Computed values

- GaAlSb2 (R3m), (11-20) surface, 8.8 Å film: DFT-r2SCAN (remark: doubtful: it includes the strain energy of another functional's geometry) E_surf 0.60 J/m^2
- WMoSi₄ (100) (Cmmm), 9.1 Å slab: DFT-PBEsol electronic density of states near the Fermi level (within about 0.2 eV) 0.456 states/eV per atom
- LaSbTe (100) (P4/nmm), 6.5 Å slab: DFT-PBEsol work function Φ 4.27 eV
- In₂Al₃GaSb₂As₄ (C2): DFT-r2SCAN hole effective mass (harmonic mean over directions) 0.144 m0, enthalpy of mixing ΔH_mix from the Imm2 end members InAl₂SbAs₂ and InGa₂SbAs₂ 8.152 meV/atom
- O3-NaScO2 (R-3m), neutral O vacancy, 28-atom cell, from the pure elements: DFT-PBE E_f 6.58 eV
- FeCo4 (C2/m), (100) surface, 7.1 Å film: DFT-PBEsol work function Φ 4.73 eV
- Ta₂NbWMo₂ (Cmm2): PET-OMat-S (machine-learned potential) lowest optical phonon frequency at Γ (imaginary shown as negative) 49.84 cm⁻¹
- Y₂AlSnGe₂ (C2/m): PET-MAD-S 1.6 (machine-learned potential) formation energy from the elements -0.66 eV per atom
- Fe₃Pd (010) (Cmmm), 8.4 Å slab: WC electronic density of states near the Fermi level (within about 0.2 eV) 0.788 states/eV per atom, spin polarization near E_F -57.39 %, highest spin moment of any atom 2.957 μB
- TaNbCN (Pmm2), neutral Ta-site vacancy (next to 4 C and 2 N), 32-atom host supercell, chemical potentials taken from the elemental phases: SevenNet-l3i5 (machine-learned potential) E_f 3.19 eV
- Cr (111) (Im3̄m), 11.4 Å slab: r2SCAN+rVV10 work function Φ 4.25 eV [observed: Cr (Im-3m): work function 4.4 eV (photoelectric)]
- wolframite-type MgWO4 (P2/c), (001) surface, 4.9 Å film: DFT-PBEsol calculated smallest valence-to-conduction band gap at the same k-point 4.422 eV [observed: bulk MgWO4 (P2/c): band gap 4.95 eV (77 K, excitation threshold of thermally stimulated luminescence)]